PBE+D3(BJ) predicts that sodium telluride (Fm-3m, #225) has a CBM effective mass of 0.22 mₑ. TPSS predicts that zinc-blende BP (F-43m) (at 8 GPa) has a CBM effective mass of 0.31 mₑ. As measured, BP (zincblende, F-43m) at ambient pressure has an electron mass of 0.67 m_e (300 K). r²SCAN gives FeP2 (Pnnm) (on the lattice of RuP2) a CBM effective mass of 1.79 mₑ. GGA-PBEsol predicts that LiNCO (R3m, #160) has a CBM effective mass of 0.69 mₑ. LAK gives BaBe2N2 (I4/mcm, #140) (cell parameters taken from SrBe2N2) a CBM effective mass of 0.44 mₑ. GGA-PBEsol gives cubic cesium germanium tribromide (cell parameters taken from CsCdBr3) a CBM effective mass of 0.09 mₑ. PBE+D3 gives lithium iodide (Fm-3m, #225) (-1.5% (001) biaxial strain) a CBM effective mass of 0.52 mₑ. GGA-PBEsol predicts that RbSnAs (P63mc) has a CBM effective mass of 0.15 mₑ. GGA-PBEsol gives NaCl-type calcium selenide a CBM effective mass of 0.37 mₑ. GGA-PBEsol gives ordered CdS0.5Se0.5 (P-4m2, #115) a CBM effective mass of 0.07 mₑ. GGA-PBEsol predicts that zincblende indium(III) phosphide (F-43m, #216) (under 8 GPa pressure) has a CBM effective mass of 0.08 mₑ. In the lab, InP (F-43m) at ambient pressure shows an electron mass of 0.077 m_e (conductivity). r²SCAN predicts that β-cristobalite silicon dioxide (I-42d, #122) has a CBM effective mass of 0.54 mₑ. In the lab, SiO2 (amorphous) shows an electron mass of 0.5 m_e (film, tunnelling effective mass, thermally grown thin oxide, Fowler-Nordheim tunnelling). GLLB-SC predicts that c-boron nitride (-1% (001) biaxial strain) has a CBM effective mass of 0.39 mₑ. GGA-PBE gives zincblende aluminium phosphide (under uniaxial strain of -1% in the [001] direction) (remark: doubtful: the result may have an error that comes from the set-up or the analysis) a CBM effective mass of 0.34 mₑ. GGA-PBE predicts that ordered Na0.25Li0.75Br (Pm-3m, #221) has a CBM effective mass of 0.34 mₑ. GLLB-SC predicts that MgCdSe2 (R-3m) (on the lattice of MgZnSe2) has a CBM effective mass of 0.26 mₑ. GGA-PBEsol gives BeTe (F-43m) (-0.5% uniaxial strain along [111]) a CBM effective mass of 0.34 mₑ. PBEsol+D3 predicts that InB3N4 (P-43m, #215) (under biaxial strain of +1.5% in the (001) plane, other dimensions fixed) has a CBM effective mass of 0.89 mₑ. r²SCAN predicts that rocksalt sodium bromide has a CBM effective mass of 0.32 mₑ. GGA-PBEsol gives wurtzite zinc sulphide (P6_3mc, #186) (under biaxial strain of -3% in the (11-20) plane, other dimensions fixed) a CBM effective mass of 0.19 mₑ. As measured, unstrained ZnS (P63mc) has an electron mass of 0.28 m_e (experimental value quoted from Madelung's 1992 compilation). GGA-PBEsol gives HgF2 (Fm-3m) a CBM effective mass of 0.26 mₑ. GGA-PBEsol gives magnesium germanium nitride (R-3m, #166) (under biaxial strain of +3% in the (0001) plane, other dimensions fixed) a CBM effective mass of 0.40 mₑ. GGA-PBEsol predicts that B3P2Sb (Imm2) (remark: doubtful) has a CBM effective mass of 0.29 mₑ. GGA-PBEsol predicts that zincblende gallium(III) phosphide (under 1 GPa pressure) has a CBM effective mass of 0.30 mₑ. Experimentally, GaP (F-43m) at ambient pressure has an electron mass of 0.35 m_e (298 K).